First-principles data

When CaHgO2 (space group R-3m) is calculated with HSE06, the theoretical VBM–CBM gap is 3.84 eV.
We ran HSE06 on KS4SiY (space group P2_1) and found that its theoretical VBM–CBM gap is 3.87 eV.
We ran G0W0 with spin-orbit coupling on Mo2O7Tl2 (space group P-1) and found that its theoretical VBM–CBM gap is 4.26 eV.
When RbTe2Y (space group P6_3/mmc) is calculated with HSE06, the theoretical VBM–CBM gap is 2.04 eV.
We ran GW (G0W0@r²SCAN) on GeTe (space group Pmc21) (start: r²SCAN) and found that its theoretical VBM–CBM gap is 0.59 eV. In experiments on GeTe (R3m), the optical gap is 0.8 eV (crystalline, approximate absorption edge, probably Burstein-shifted above the true gap).
When InGa2P4H3 (space group Cmc21) is calculated with HSE06, the theoretical VBM–CBM gap is 2.26 eV.
We ran HSE06 on Ca3GeSe4 (space group Pmn21) and found that its theoretical VBM–CBM gap is 1.53 eV.
We ran PBEsol on Hg3Na (space group P6_3/mmc) and found that its theoretical VBM–CBM gap is 0.00 eV.
We ran HSE06 on KBa2H2I3 (space group I4mm) and found that its theoretical VBM–CBM gap is 4.07 eV.
We ran HSE06 on MnGe3Te4 (space group R3m) and found that its theoretical VBM–CBM gap is 0.81 eV.
When Be2P2Se6 (space group R-3) is calculated with HSE06, the theoretical VBM–CBM gap is 2.25 eV.
When O7STe2 (space group Pmn2_1) is calculated with HSE06, the theoretical VBM–CBM gap is 4.96 eV.
We ran r²SCAN+rVV10 on stannous chlorofluoride (SnClF) (space group P2_1/m) and found that its theoretical VBM–CBM gap is 3.45 eV.
We ran GW (G0W0@r²SCAN) on 2H-molybdenum(IV) telluride (space group P6_3/mmc) (start: r²SCAN) and found that its theoretical VBM–CBM gap is 1.08 eV. In experiments on it, the band gap is 0.83 eV (2H hexagonal).
We ran HSE06 on AgBrTe4Zn4 (space group Cm) and found that its theoretical VBM–CBM gap is 2.15 eV.
When 6H-PbI2 (space group P3m1) is calculated with HSE06, the theoretical VBM–CBM gap is 2.88 eV. Experimentally, PbI2 (P-3m1) has a band gap of 2.3 eV.